Simulation summary

With r2SCAN, we obtain for MoRh6Al (P4/mmm) a room-temperature resistivity of 14 μΩ·cm. With r²SCAN+rVV10, we obtain for BN (Fmm2) (-1% biaxial strain in the (010) plane) an E_strain of 6.641 meV atom⁻¹ and an average in-plane normal stress (+ tensile, − compressive) of -11.86 GPa. With MACE-MPA-0 (machine-learned potential), we obtain for tetragonal ordered Rb₀.₅K₀.₅MgSb (No. 99) a lowest optical phonon frequency at Γ (imaginary shown as negative) of 68.56 cm-1. With MACE-MPA-0 (machine-learned potential), we obtain for CsNaPdH2 (I4mm) (+1.5% biaxial strain in the (001) plane) an E_strain of 0.934 meV atom⁻¹ and an average in-plane normal stress (+ tensile, − compressive) of 0.427 GPa. With PBEsol, we obtain for L21 TiCo₂Si a magnetic moment per atom of 0.5 μB/atom. Measurements on it find a saturation moment per atom of 0.49 μB (L2_1 Heusler, 5 K, SQUID magnetometry). Calculations on Ba2BiTaO6 (C2/m) (+1% uniaxial strain along [001]) with HSEsol yield a computed electronic band gap of 3.4 eV. As measured, Ba2BiTaO6 (R-3) has a band gap of 3.2 eV (film, 40 nm, optical absorption). With HISS, we obtain for rhombohedral Hf₃P₄ (No. 166) a computed electronic band gap of 0.0 eV. With revTPSS, we obtain for Ba2SrV2O8 (R-3m) (remark: doubtful: the cell and its end members may not have kept one structure) a mixing enthalpy with respect to R-3m Ba₃V₂O₈ and R-3m Sr₃V₂O₈ of 14.98 meV atom⁻¹. Calculations on Mg2HgZnTe3Se (Pm) with PBEsol yield an average volume per atom of 31 A^3/atom. Calculations on tetragonal calcium carbide (No. 136) with rev-vdW-DF2 yield a lowest optical phonon frequency at Γ (imaginary shown as negative) of -88.95 cm-1. Calculations on CaAl2As2 (R-3m) with r²SCAN+D4 yield an E_f of -0.8 eV atom⁻¹. Calculations on cubic TiFeNiAl (No. 216) (ε_biax = +3% in the (001) plane) with mBEEF yield a computed electronic band gap of 0.0 eV. Calculations on tetragonal HfScInAl (No. 139) with PET-OMat-S (machine-learned potential) yield an average volume per atom of 21 A^3/atom. With rev-vdW-DF2, we obtain for SrRhSn (P4/nmm) a density of states within about 0.2 eV of the Fermi energy of 0.710 states/eV per atom. With MACE-MPA-0 (machine-learned potential), we obtain for monoclinic ordered Rb₀.₅Na₀.₅NbO₃ (No. 6) an E_f of -2.5 eV atom⁻¹. Calculations on orthorhombic TaZr₂TiN₄ (No. 25) with r2SCAN yield an E_f of -1.7 eV atom⁻¹. With PBEsol, we obtain for PbCd3Te4 (Cm) an average volume per atom of 34 A^3/atom. With rVV10, we obtain for monoclinic ordered GaAlTe₀.₅Se₂.₅ (No. 8) a conduction-band effective mass of 0.11 m0. With optPBE-vdW, we obtain for KBaAs (P63/mmc) a lowest optical phonon frequency at Γ (imaginary shown as negative) of 56.45 cm-1. With rVV10, we obtain for monoclinic PdSnS₄ (No. 12) an E_f of -0.4 eV atom⁻¹. With HSE06, we obtain for rhombohedral bismuth antimonide (No. 160) an E_f of 0.0 eV atom⁻¹. Calculations on Sn3Si2Ge (Imm2) (-1.5% biaxial strain in the (001) plane) with PET-OMat-S+D3(BJ) (machine-learned potential) (remark: without LO-TO splitting) yield a highest phonon wavenumber at q = 0 (without LO–TO splitting) of 389 cm-1. With r2SCAN, we obtain for tetragonal SRO (No. 140) (under uniaxial strain of +1% in the [001] direction) a density of states within about 0.2 eV of the Fermi energy of 0.256 states/eV per atom, a DOS spin polarization near EF of -87.95 %, a highest spin moment of any atom of 1.249 Bohr magnetons, an E_strain of 0.936 meV atom⁻¹ and a σ (uniaxial, tension positive) of 2.518 GPa. Measurements on unstrained SrRuO3 (Pnma) find an ordered moment of 1.4 μB (for Ru, neutron powder diffraction). With PBEsol, we obtain for rhombohedral MnHfCl₆ (No. 148) (remark: doubtful) a conduction-band effective mass of 1.25 m0. Calculations on orthorhombic Mo₃Cr (No. 71) (ε_biax = +1% in the (001) plane) with PBEsol yield a density of states within about 0.2 eV of the Fermi energy of 0.701 states/eV per atom, a Fermi-surface average of vF of 5.898 10⁵ m/s, an E_strain of 3.792 meV atom⁻¹ and an average in-plane normal stress (+ tensile, − compressive) of 4.154 GPa. Calculations on monoclinic Ba₄AsSe₂F (No. 10) with GLLB-SC yield a hole eff. mass (directional harmonic avg.) of 0.547 m0. With vdW-DF2, we obtain for MgLaPt2Zn2 (P-3m1) a B0 of 78 GPa. Calculations on Cu3Au-type NbIr₃ ([111] axis strained by +3%, remaining dimensions unchanged) with HSE06 (remark: without LO-TO splitting) yield a highest phonon wavenumber at q = 0 (without LO–TO splitting) of 185 cm-1. With PBEsol, we obtain for monoclinic AlB₅Sb₅As (No. 6) a hole eff. mass (directional harmonic avg.) of 0.217 m0, a Voigt–Reuss–Hill shear modulus of 71.83 GPa, an E_VRH of 172.5 GPa, a Poisson's ratio from the Hill-averaged bulk and shear moduli of 0.201 and an empirical Vickers hardness estimate of 10.85 GPa. With PET-OMAD-S (machine-learned potential), we obtain for InAl2Sb3 (Imm2) a ΘD (elastic) of 237.9 K. With HISS, we obtain for monoclinic B₄AsP₃ (No. 8) a conduction-band effective mass of 0.32 m0. With PBEsol, we obtain for In4PSb3 (P3m1) an E_f of -0.1 eV atom⁻¹.